## rock-salt barium oxide
LDA results
conduction-band effective mass: 0.46 m₀
observed: BaO (phase not stated): electron mass = 0.59 m_e (600 K, Hall mobility)

## high quartz (silica)
PBEsol results
V/N: 13.9 Å³/atom
observed: volume = 13.23 Å³/atom (diffraction)

## Ni-Cu compound NiCu₃ in R3̄m, +2% isotropic strain within the (0001) plane
PBE results
density of states N(E) averaged over approximately EF ± 0.2 eV: 0.529 states/eV per atom
average band velocity magnitude at EF: 5.290 10⁵ m/s

## YHf2Ta in Pmm2
LDA (VWN) results
density of states N(E) averaged over approximately EF ± 0.2 eV: 1.020 states/eV per atom
average band velocity magnitude at EF: 2.646 10⁵ m/s